Calculations on Ru₅TiW₄ (space group P4/mmm, #123) (with the lattice vectors of TiNb₄Ru₅) with DFT-r2SCAN (remark: doubtful) yield a density of states within about 0.2 eV of the Fermi level of 1.194 states/eV per atom.

With DFT-PBE, we obtain for hexagonal gallium(III) phosphide (+1.2% strain applied along the [11-20] axis) (remark: without LO-TO splitting) a highest zone-center phonon frequency of 353 cm-1. When unstrained GaP (zinc blende, F-43m) is measured, the highest zone-centre phonon is 367 cm⁻¹ (Raman spectroscopy).

With DFT-r2SCAN, we obtain for Mn₆O₁₆Sr₄W (space group I-4m2, #119) a computed gap between filled and empty bands at the mesh's k-points, which can be wider than the band gap (0 if under 0.1 eV) of 0.00 eV.

Calculations on MoRuSi (space group F-43m) with PET-OMat-S (machine-learned potential) yield a longitudinal speed of sound in a polycrystal of 6.478 km/s, a transverse speed of sound in a polycrystal of 3.200 km/s and an elastic Debye temperature of 421.7 K.